First-principles data

DFT (PBEsol) gives MgCdSn2O6 in Pm a formation energy of -1.74 eV per atom.
r2SCAN+rVV10 predicts that Hf2ZrS3Te3 in P3m1, No. 156 (remark: without LO-TO splitting) has a highest zone-center phonon frequency of 311 cm⁻¹.
DFT (PBEsol) gives La3CaAu intermetallic in Pm-3m, No. 221 a formation energy of -0.03 eV per atom.
PET-OMAD-S (machine-learned potential) gives NbAsP in C2/m, No. 12 a volume of 16.8 Å³ per atom.
optB88-vdW gives ZnWSe4 (zinc tungsten selenide) in C2/c, No. 15 (at 1.5 GPa) a density of states within about 0.4 eV of the Fermi level of 0.322 states/eV per atom.
DSH gives Hg3PI3 in Pm, No. 6 a theoretical smallest direct gap of 1.927 eV.
HSE03 predicts that Pd2AuAl intermetallic in P4/mmm, No. 123 has a volume of 15.2 Å³ per atom.
Measurements on unstrained ZnS (sphalerite, F-43m) find a band gap of 3.6 eV (at Γ). r2SCAN meta-GGA predicts that ZnS (zinc sulfide) in P63mc, No. 186 (+0.5% uniaxial strain along [1-100]) has a theoretical smallest direct gap of 2.690 eV.
DFT-LDA gives PdAlSn intermetallic in F-43m, No. 216 a volume of 18.8 Å³ per atom.
r2SCAN meta-GGA predicts that Mg2ZnSSeTe in C2, No. 5 has a highest zone-centre vibration of the computed cell of 324.7 cm⁻¹ and an energy of mixing from Mg3SSeTe and Zn3SSeTe in the Imm2 structure of -2.456 meV/atom.
PET-OMat-S (machine-learned potential) predicts that PtTe2 in P-3m1 (-1% uniaxial strain along [11-20]) has a lowest optical phonon at the zone centre (negative if imaginary) of 108.8 cm⁻¹.
When unstrained CuGaS2 (I-42d) is measured, the volume is 18.72 Å³/atom (diffraction). DFT (PBEsol) predicts that chalcopyrite CuGaS2 in I-42d, No. 122 (-0.75% biaxial strain in the (001) plane) has a volume of 18.2 Å³ per atom.